Computed values

Co2MnCrZr2 (space group Cmcm)
functional: PET-OMat-S (machine-learned potential)
arithmetic mean of the Voigt and Reuss shear moduli: 58.91 GPa
VRH Young's modulus: 155.8 GPa
ν_VRH: 0.322
v_L (polycrystal): 5.333 km/s
transverse sound velocity v_t of the polycrystalline aggregate: 2.732 km/s
elastic Debye temperature θ_D: 375.6 K

RuRh2Al3 (space group P4/mmm)
functional: r2SCAN
density: 8.129 g cm⁻³
average nearest-neighbor distance: 2.560 Å
lattice parameter along the a axis: 2.980 Å
lattice constant c: 8.921 Å
Al-site bond distance averaged over the first neighbor shell: 2.709 Å

Mg5CrNi2O8 (space group P4/mmm)
functional: LDA
remark: doubtful: the run may have ended in a false, metastable or unconverged electronic or spin state
total magnetic moment per atom: 0.00 μB per atom

SrMg6Al2 (space group P4/mmm), +1.5% biaxial strain in the (001) plane
functional: PET-OMAD-S (machine-learned potential)
cell volume per atom: 24.1 Å³/atom

Mg2Si2SbPAs2 (space group P1)
functional: r2SCAN-L
remark: doubtful: it includes the strain energy of another functional's geometry
enthalpy of formation: -0.31 eV per atom

NbW4Cr5 (space group P4/mmm)
functional: r2SCAN
bulk modulus B: 279 GPa

Ca2Nb2SnGe (space group Cmcm), +1% uniaxial strain along [010]
functional: r2SCAN
cell volume per atom: 23.7 Å³/atom

SiCP2 (space group Pmn2_1)
functional: r2SCAN+D3(BJ)
average DOS within approximately ±0.2 eV of the Fermi level: 0.057 states/eV per atom

Zn2Au2Pb3P4 (space group P-3m1)
functional: OFR2
remark: doubtful: it includes the strain energy of another functional's geometry
enthalpy of formation: -0.09 eV per atom

NiMnSrAs2 (space group I-4m2)
functional: rMS-RPBEl
average DOS within approximately ±0.2 eV of the Fermi level: 0.465 states/eV per atom
electron spin polarization in an energy window around E_F: 59.07 %
highest spin magnetic moment among all atomic sites: 3.305 μ_B

InNaSb (space group P1)
functional: r2SCAN
cell volume per atom: 31.0 Å³/atom

AlCr2 (space group P-3m1), up-up-down spin configuration
functional: r2SCAN
highest spin magnetic moment among all atomic sites: 0.007 μ_B
experiment: AlCr2 (tetragonal MoSi2 type, I4/mmm): ordered moment = 1.06 μB (for Cr, 298 K, powder neutron diffraction)

WC-type ZrTe
functional: PBEsol
cell volume per atom: 23.3 Å³/atom
experiment: volume = 23.68 Å³/atom (diffraction)

Zn2AuEuGe (space group I4mm)
functional: PBEsol
remark: doubtful
average DOS within approximately ±0.2 eV of the Fermi level: 1.282 states/eV per atom

shandite-type Sn2Co3S2, -1% equibiaxial strain in (10-10)
functional: PBEsol
remark: doubtful: the smearing may have much effect on the result
total magnetic moment per atom: 0.13 μB per atom
experiment: unstrained Sn2Co3S2 (shandite, R-3m): saturation moment per atom = 0.1329 μB (magnetometry)

Cu3Au-type Ir3Sc
functional: PBEsol
average DOS within approximately ±0.2 eV of the Fermi level: 1.016 states/eV per atom
average electron speed at the Fermi level: 4.058 10⁵ m/s
arithmetic mean of the Voigt and Reuss shear moduli: 128.9 GPa
VRH Young's modulus: 334.0 GPa
second-order elastic constant C11: 372.3 GPa
second-order elastic constant C12: 222.8 GPa

C15 Co2Sc, NSP calculation
functional: r2SCAN
remark: doubtful: it includes the strain energy of another functional's geometry
energy relative to the ferromagnetically initialized state: 197.1 meV per Co atom

Ni2Rh5Ti (space group I4/mmm)
functional: PET-OMat-S (machine-learned potential)
second-order elastic constant C44: 153.0 GPa
ν_VRH: 0.277
v_L (polycrystal): 5.870 km/s
transverse sound velocity v_t of the polycrystalline aggregate: 3.258 km/s
elastic Debye temperature θ_D: 454.8 K

GeCO4 (space group I-4)
functional: SCAN0
calculated electronic band gap: 7.97 eV

NiCu4Pt2Rh (space group I4/mmm), -1.5% equibiaxial strain in (001)
functional: r2SCAN
(001) out-of-plane strain: 2.349 %

BiTiO3 (space group Pm-3m)
functional: r2SCAN
cell volume per atom: 12.2 Å³/atom

Mn4LaCaGe4 (space group P4/mmm)
functional: PBEsol
second-order elastic constant C13: 73.64 GPa
second-order elastic constant C33: 139.5 GPa
second-order elastic constant C44: 72.37 GPa
highest spin magnetic moment among all atomic sites: 2.093 μ_B
ν_VRH: 0.262
v_L (polycrystal): 5.141 km/s

PbNa2I4 (space group Imma), Imma ordered phase, 46% dissimilar pairs
functional: HSE06
configurational energy (Cmmm ordering taken as zero): 39.06 meV per atom

ZnRh4Zr2Sc (space group R-3m), (11-20)-plane biaxial strain: +3%, cell clamped out of plane
functional: r2SCAN
average nearest-neighbor distance: 2.771 Å
shortest bond length from Zn to its first coordination sphere: 2.802 Å
maximum distance from Zn to its first-shell neighbors: 3.225 Å